Computed values

HfLiNO in Pmmn
functional: DFT-r2SCAN
volume: 10.6 A^3/atom

Ge₄RuP₄ in P1, -1.5% biaxial strain parallel to (001)
functional: DFT-PBEsol
remark: without LO-TO splitting
maximum zone-center phonon frequency (no LO-TO splitting): 425 cm^-1

zinc-blende CdS in F-43m, +1.6% uniaxial strain along [111]
functional: DFT-r2SCAN
strain energy per atom: 1.391 meV atom⁻¹
uniaxial stress (+ tensile, − compressive): 1.110 GPa

Ag₂HfBr₆ (silver hafnium bromide) in P3̄1m
functional: vdW-DF2
c44: 2.10 GPa
highest zone-center phonon frequency of the computed cell: 176.6 cm^-1
ν (Hill average): 0.361

IrAg₂CuAl₄ intermetallic in P3m1
functional: DFT (LDA)
computed bandgap energy: 0.00 eV

Be₂CdS₂Se in Imm2, uniaxial [100] strain of +1.6%, laterally clamped
functional: DFT-PBEsol
strain energy per atom: 1.803 meV atom⁻¹
uniaxial stress (+ tensile, − compressive): 1.988 GPa

Ra₂SrCaBr₈ (radium strontium calcium bromide) in C2/m, uniaxial strain ε = +3% along [010]
functional: PET-MAD-S 1.6 (machine-learned potential)
volume: 36.7 A^3/atom

TiNb₃C₂ (titanium niobium carbide) in P3m1
functional: DFT-PBEsol
average DOS within approximately ±0.2 eV of the Fermi level: 0.753 states/eV per atom
isotropically averaged Drude plasma energy: 3.035 eV
intraband plasma frequency ωp (E ∥ ab): 3.180 eV
Drude plasma energy ħω_p along the c axis: 2.721 eV
(ρλ)_avg over directions: 14.01 10⁻¹⁶ Ω m²
basal-plane resistivity scaling figure of merit (ρ0λ): 12.88 10⁻¹⁶ Ω m²

Ba₃Sc₄O₉ (barium scandium oxide) in R3̄
functional: AM05
computed minimum vertical band gap: 3.608 eV

Sn₂PbMgS₃Se in Pm
functional: PET-OMAD-S (machine-learned potential)
volume: 23.6 A^3/atom

wurtzite CdTe in P6₃mc
functional: DFT-PBEsol
remark: doubtful
average high-frequency dielectric constant: 8.918
n_avg (long-wavelength limit, mean over directions): 2.986
experimental value: CdTe (F-43m): electronic permittivity = 7.1, refractive index = 2.69 (single crystal, typical value)

In₂Li₂STe₃ in C2
functional: DFT-PBEsol
computed bandgap energy: 1.39 eV

Zn₂CsBO₃Cl₂ in R32, -1.5% biaxial strain parallel to (0001)
functional: SevenNet-0 (machine-learned potential)
strain energy per atom: 2.789 meV atom⁻¹
average in-plane stress (tensile positive): -1.236 GPa

Ru2Ga3 in I4/mmm, +0.75% uniaxial strain along [100]
functional: MACE-MPA-0 (machine-learned potential)
volume: 14.3 A^3/atom

pyrite-type SiO₂
functional: BKS (force field)
lowest zone-center optical phonon frequency (negative if imaginary): 309.0 cm^-1

LiAgGa₂Te₄ (lithium silver gallium telluride) in I4̄2m
functional: DFT-PBEsol
remark: doubtful
CBM effective mass: 0.08 m₀

HgCdSeTe in R3m, +1% biaxial strain parallel to (0001)
functional: DFT-r2SCAN
lowest zone-center optical phonon frequency (negative if imaginary): 19.62 cm^-1

ilmenite-type NaNbO3 in R-3
functional: AM05
computed minimum vertical band gap: 4.153 eV
experimental value: NaNbO3 (Pbcm): smallest direct gap = 4.45 eV (295 K, spectroscopic ellipsometry)

Y2Ag2Te in P-6m2
functional: MN15-L
average DOS within approximately ±0.2 eV of the Fermi level: 0.948 states/eV per atom

MgInAlO4 in R3m
functional: TASK
CBM effective mass: 0.39 m₀

PtTiS₃Te in P3m1
functional: r2SCAN+rVV10
volume: 21.5 A^3/atom

W₃Ru₅ intermetallic in P6̄m2
functional: rev-vdW-DF2
average DOS within approximately ±0.2 eV of the Fermi level: 0.903 states/eV per atom

SnHgCu₂Se₂Te₂ in Fmm2
functional: DFT-HSE06
remark: doubtful
computed bandgap energy: 0.24 eV

Ca₂In₃GaTe₈ (calcium indium gallium telluride) in Pm, +3.6% biaxial strain parallel to (010)
functional: HSEsol
volume: 34.3 A^3/atom

CrVMoTaC₂ in P4mm
functional: DFT-HSE06
computed bandgap energy: 0.00 eV

PbSrSO₆ in P312
functional: DFT-HSE06
computed minimum vertical band gap: 3.140 eV

HfPdAgAl intermetallic in F4̄3m
functional: SevenNet-0 (machine-learned potential)
remark: without LO-TO splitting
maximum zone-center phonon frequency (no LO-TO splitting): 225 cm^-1

PdInSb (palladium indium antimonide) in P3m1
functional: DFT-r2SCAN
ΔHf: -0.24 eV/atom

SrHfPt₂ intermetallic in P4/mmm
functional: SevenNet-l3i5 (machine-learned potential)
arithmetic mean of the Voigt and Reuss shear moduli: 28.25 GPa
VRH-averaged elastic modulus E: 77.73 GPa
c11: 150.8 GPa
c12: 81.75 GPa
c13: 71.36 GPa
c33: 190.7 GPa

As₅P₃ in P3m1
functional: DFT (LDA)
remark: doubtful: it relaxed to a cell whose proportions differ from the given one's by over 8%
average DOS within approximately ±0.4 eV of the Fermi level: 0.191 states/eV per atom
highest zone-center phonon frequency of the computed cell: 386.9 cm^-1

antiperovskite Mn3PtN in Pm-3m, on the lattice of Mn3CuN
functional: DFT-HSE06
average DOS within approximately ±0.2 eV of the Fermi level: 0.532 states/eV per atom
degree of spin polarisation around EF: -69.96 %
max. atomic spin moment ms: 3.716 μ_B

Zn₅Al₂S₈ (zinc aluminum sulfide) in I4̄m2
functional: DFT-r2SCAN
hole eff. mass (directional harmonic avg.): 0.675 m₀